Computed values

Sc<sub>2</sub>Ge<sub>2</sub>Sb<sub>2</sub>Te<sub>3</sub>Se<sub>5</sub> (space group Pm); DFT-r2SCAN (remark: doubtful); mean density of states in a window of roughly ±0.4 eV centred on E<sub>F</sub> 0.092 states/eV per atom
SnSi<sub>5</sub>C<sub>6</sub> (space group Pm); PET-MAD-S 1.6 (machine-learned potential); formation energy from the elements -0.08 eV/atom
Al<sub>2</sub>Se<sub>3</sub> (aluminum selenide) (space group Cc), (010) facet, 10.0 Å film; DFT-PBEsol; E<sub>surf</sub> 0.41 J m-2
sphalerite-type zinc telluride; AM05; computed largest energy gap near the Fermi level 1.642 eV; computed energy separation between the highest filled and lowest empty states 1.642 eV; vs experiment: band gap = 2.26 eV
HfTi3O8 (space group I-42m); PBE0; computed energy gap 4.72 eV
TaNbS<sub>8</sub> (space group P422); DFT-r2SCAN; density 4.671 g/cm3; ⟨d<sub>NN</sub>⟩ 2.246 angstrom; unit cell dimension a 5.533 angstrom; c lattice constant 6.160 angstrom; average nearest-neighbor distance around Ta (CN = 8) 2.561 angstrom; average nearest-neighbor distance around Nb (CN = 8) 2.569 angstrom
TaMo<sub>3</sub>S<sub>5</sub>Te<sub>3</sub> (space group Pm), neutral Ta-on-Te antisite defect (site 1 of 3), 24-atom cell, from the pure elements; PBE+D3(BJ); defect formation enthalpy ΔH<sub>f</sub> 2.30 eV
SnSiC<sub>2</sub> (space group P3m1); PBE0@PBE; computed E<sub>g</sub> (direct) 3.488 eV
KInBr2 (space group P-3m1), neutral Br interstitial, 36-atom cell; DFT-PBE; max. displacement of host atoms 0.729 angstrom
3R-tungsten disulfide (space group R3m), nanosheet, 3 layers; DFT-PBEsol; conduction-band effective mass 0.66 m₀
tetragonal STO (space group I4/mcm); DFT-r2SCAN; conduction-band effective mass 0.63 m₀; vs experiment: electron mass = 1.5 m_e (single crystal, quantum oscillations)
Zn<sub>8</sub>S<sub>4</sub>Se<sub>3</sub>Te (space group Pm); PET-OMAD-S (machine-learned potential); VRH shear modulus G 29.40 GPa; Hill Young's modulus E<sub>H</sub> 76.78 GPa; maximum zone-centre vibrational frequency of the computational cell 325.4 cm⁻¹
Cd<sub>6</sub>Te<sub>5</sub>Se (space group Cm); vdW-DF; V/N 37.8 Å³/atom
NbC (niobium monocarbide) (space group P6<sub>3</sub>/mmc); AM05; mean density of states in a window of roughly ±0.2 eV centred on E<sub>F</sub> 0.491 states/eV per atom
Mn<sub>3</sub>CoIr<sub>2</sub>Ge<sub>6</sub> (space group Cmmm); MACE-MPA-0 (machine-learned potential); elastic Debye temperature θ<sub>D</sub> 370.1 K
CuAl3 (space group Pm-3m), (111) surface, 11.2 Å film; DFT-PBEsol; E<sub>surf</sub> 0.93 J m-2
Ge<sub>2</sub>AsP (space group Cm); r2SCAN+D3(BJ) (remark: doubtful: it includes the strain energy of another functional's geometry); formation energy from the elements -0.02 eV/atom
InGaSe<sub>2</sub> (space group Cm), nanosheet, 1 layer; r2SCAN+D3(BJ); cleaving energy 0.32 J m-2
KRbSn<sub>2</sub>O<sub>3</sub> (space group R-3m), neutral K monovacancy, 28-atom cell, from the pure elements; MACE-MPA-0+D3(BJ) (machine-learned potential); defect formation enthalpy ΔH<sub>f</sub> 2.14 eV
Ag<sub>2</sub>InGaSe<sub>4</sub> (space group I-4); DFT-PBE; formation energy from the elements -0.44 eV/atom
ullmannite-type PdSbS, Ge-on-Sb substitution, 1 in 8; DFT-PBE (remark: doubtful); mean density of states in a window of roughly ±0.4 eV centred on E<sub>F</sub> 0.409 states/eV per atom
CsKAgInBr6 (space group F-43m); DFT-PBEsol; density 4.519 g/cm3; ⟨d<sub>NN</sub>⟩ 2.925 angstrom; unit cell dimension a 10.87 angstrom; average nearest-neighbor distance around Cs (CN = 12) 3.844 angstrom; average nearest-neighbor distance around K (CN = 12) 3.844 angstrom
PdSn4 (space group Ccce), (001) surface, 9.8 Å film; DFT-r2SCAN (remark: doubtful: it includes the strain energy of another functional's geometry); E<sub>surf</sub> 0.66 J m-2
NiAs-type SnCu(10-10) (space group P6<sub>3</sub>/mmc), 14.3 Å film; DFT (LDA); work function φ 4.62 eV